DFT results

| Crystal | Space group | Case | Method | Remark | Result | experiment |
|---|---|---|---|---|---|---|
| GaInTe2 | I222, No. 23 | +1% (010) biaxial strain | DFT-PBEsol | - | energy relative to the unstrained cell 0.977 meV/atom; mean in-plane stress, positive in tension 0.572 GPa | - |
| PtFe2Ru | P4/mmm, No. 123 | - | DFT-PBE | not the ground state | net moment 1.8 μB/atom | - |
| willemite-II Si3N4 | I-43d | -0.5% biaxial strain in the (111) plane | HSE06@PBE | - | calculated smallest direct gap 5.674 eV | unstrained Si3N4 (Fd-3m): band gap = 4.85 eV (powder, soft X-ray emission and absorption) |
| Cu3ZnO4 | I4mm, No. 107 | using the ZnSn3O4 cell parameters | PBE+D3(BJ) | without LO-TO splitting | top optical phonon 602 cm-1 | - |
| WNbS3Te | P3m1, No. 156 | +1.6% (0001) biaxial strain | DFT-r2SCAN | - | calculated band gap 0.0 eV | - |
| BaSi | Cmcm | - | DFT-PBE | doubtful: it includes the strain energy of another functional's geometry | energy of formation -0.4 eV/atom | formation enthalpy = -100.2 kJ/mol (powder, Knudsen effusion vapour pressures) |
| cubic HfO2 | Fm-3m, No. 225 | - | revPBE | without LO-TO splitting | top optical phonon 555 cm-1 | HfO2 (P21/c): highest zone-centre phonon = 773 cm⁻¹ (Raman scattering) |
| MoW2O9 | Cmmm, No. 65 | - | DFT-PBEsol | - | bulk modulus 180 GPa | - |
| SnPb5S4Se2 | C2/m, No. 12 | uniaxially strained by +3% along [010], zero transverse strain | DFT-r2SCAN | - | mean electron mass 0.17 m_e | - |
| Co7Ge4 | P-6m2, No. 187 | +1.5% (0001) biaxial strain | DFT (LDA) | - | lattice constant a 3.940 Å; lattice constant c 9.595 Å; density 9.052 g/cm³; mean distance to the nearest neighbour 2.312 Å; shortest distance from Co to its first shell of neighbours 2.275 Å; longest distance from Co to its first shell of neighbours 2.598 Å | - |
| RhFe2O4 | Fd-3m, No. 227 | - | PBE+U | - | volume 12 Å³/atom | - |
| Cu2In3 | C2/m | - | SevenNet-0 (machine-learned potential) | doubtful: it relaxed to a cell whose proportions differ from the given one's by over 8% | energy of formation 0.1 eV/atom | - |
| Se | R-3m, No. 166 | at a pressure of 1 GPa | PBE+D3(BJ) | doubtful | enthalpy relative to the P3221 structure 89.55 meV/atom | - |
| Mn2PI | Cm, No. 8 | - | DFT-PBE | - | energy of formation -0.2 eV/atom | - |
| KCdSb | P4/nmm | -2% biaxial strain in the (001) plane | DFT-r2SCAN | - | volume 31 Å³/atom | - |
| BiCd2Br | R-3m, No. 166 | at a pressure of 2 GPa | DFT-r2SCAN | - | volume 28 Å³/atom | - |